PET-OMAD-S (machine-learned potential) run on zinc germanium dinitride (space group P-6m2, No. 187) finished: volume = 11.0 Å³ per atom [measured: ZnGeN2 (Pna21): volume = 11.40 Å³/atom (diffraction)]
GFN1-xTB (tight binding) run on 2H-indium(III) arsenide finished: volume = 28.1 Å³ per atom [measured: InAs (F-43m): volume = 27.79 Å³/atom (diffraction)]